First-principles data

- YCo3AlSi in P-6m2, no. 187: PBE computed band gap Eg 0.00 eV
- ZnGeN2 in P3m1: PBE E − E(P21/c) 119.8 meV per atom
- MoCrSi2 in P2_1, no. 4: RPBE heat of formation -0.26 eV atom⁻¹
- Co2Ni3Si10 in Immm, no. 71, strained +2.25% in shear between [100] and [001]: PBE average nearest-neighbor distance 2.319 Å, minimum first-shell distance around Ni 2.336 Å, distance from Ni to its farthest first-shell neighbor 2.355 Å
- Co2ZrSi2 in I4/mmm, -0.75% uniaxial strain along [110]: SevenNet-0 (machine-learned potential) (remark: without LO-TO splitting) highest-frequency Γ mode without LO–TO splitting 452 cm-1
- HfZrMo4N6 in R3, no. 146: PBE volume per atom 10.7 Å³ per atom
- ordered W0.75Mo0.25O3 in I4mm, no. 107, at 12 GPa: HSE06@PBE computed band gap Eg 2.04 eV
- Ag, at 2 GPa: EAM (force field) volume per atom 16.8 Å³ per atom [measured: Ag (Fm-3m) at ambient pressure: volume 17.05 Å³/atom (293 K, diffraction)]
- Fe2SbTe in P-6m2, no. 187: PET-OMat-S (machine-learned potential) (remark: without LO-TO splitting) highest-frequency Γ mode without LO–TO splitting 199 cm-1
- NbW2Mo3S6Se6 in P-62m, no. 189, -3% uniaxial strain parallel to [0001]: rev-vdW-DF2 strain energy per atom 3.755 meV per atom, σ (uniaxial, tension positive) -2.109 GPa
- 2H-CuInO2 in P6_3/mmc, no. 194, strained +2.4% in shear between [11-20] and [0001]: vdW-DF-cx frequency of the lowest Γ-point optical mode (negative values denote imaginary frequencies) 34.85 cm-1
- PbZrO3 in Amm2, no. 38: r2SCAN average electron effective mass 0.36 m₀
- rhombohedral Sb: PBE frequency of the lowest Γ-point optical mode (negative values denote imaginary frequencies) 110.3 cm-1
- NaLiCu2O4 in P-1: PBE Hill-averaged shear modulus GH 34.12 GPa, aggregate Young's modulus Y (VRH) 87.87 GPa, Poisson's ratio νH in the Hill approximation 0.288, polycrystalline longitudinal sound velocity 5.246 km/s, speed of sound (shear waves, polycrystal) 2.864 km/s, Debye temperature derived from elastic moduli 427.2 K
- Pb2ZrTiO6 in Pmm2, no. 25, under biaxial strain of +1% in the (001) plane: HSE06 computed Eg (direct) 3.616 eV
- ZrWC in Fmmm, no. 69: PBEsol computed band gap Eg 0.00 eV
- BiSbSTe2, two-dimensional (2D) nanosheet, -0.5% equibiaxial in-plane strain: HSE06 computed Eg (direct) 1.496 eV
- ordered Si1.5Ge1.5N4 in Pm, no. 6: PBE hole conductivity effective mass (directional harmonic mean) 1.225 m₀
- Heusler MnFe2Si: PBEsol (remark: without LO-TO splitting) highest-frequency Γ mode without LO–TO splitting 353 cm-1
- Zn5HgTe6 in P3m1, no. 156: PBE volume per atom 30.7 Å³ per atom
- CuPt-ordered GaAlAs2 in R3m, +1.5% uniaxial strain along [0001], other dimensions held: r2SCAN hole conductivity effective mass (directional harmonic mean) 0.176 m₀, strain energy per atom 2.308 meV per atom, σ (uniaxial, tension positive) 2.250 GPa
- Cd3S2Se in P3m1, no. 156: PBEsol (remark: doubtful) ε(0) 10.8
- Fe3Pt2Ni3 in P4mm, no. 99: PBE magnetic moment per atom 1.37 μB per atom
- PtCuAl in Imma, no. 74: PET-OMat-S (machine-learned potential) heat of formation -0.37 eV atom⁻¹